PBE run on (110) AlGaCo2 surface in P4/mmm, no. 123, 4.1 Å film finished: density of states within about 0.2 eV of the Fermi level = 1.607 states/eV per atom
HSE06@PBE run on GaAlN2 in P3m1, (11-20) surface, 7.9 Å film finished: ionization energy = 6.59 eV
PBE+D3(BJ) run on Al3AsSb2 in P3m1, Se substituting for Sb (site 3 of 4), 1 in 12 (remark: doubtful: it includes the strain energy of another functional's geometry) finished: substitution energy = -0.29 eV
PBE+D3(BJ) run on Al8Se7S in Cm, no. 8, Li_i[0], 32-atom cell, from the pure elements finished: formation energy = -0.44 eV
SevenNet-l3i5 (machine-learned potential) run on Cd2SnF6 in I4/mmm, no. 139 finished: formation energy = -2.24 eV/atom
PW91 run on M'-YTaO4 in P2/c finished: computed widest gap near the Fermi level = 3.975 eV, computed gap between filled and empty levels = 3.975 eV; vs observed: optical gap = 5.1 eV (at an unstated temperature, from absorption and luminescence, on a powder)
r2SCAN run on (010) VNbO5 surface in Cm, no. 8, 7.4 Å film finished: ionization energy = 7.31 eV
GLLB-SC run on SnO2 in P63mc, no. 186, 2D slab, 2 layers finished: mean electron effective mass = 0.35 m_e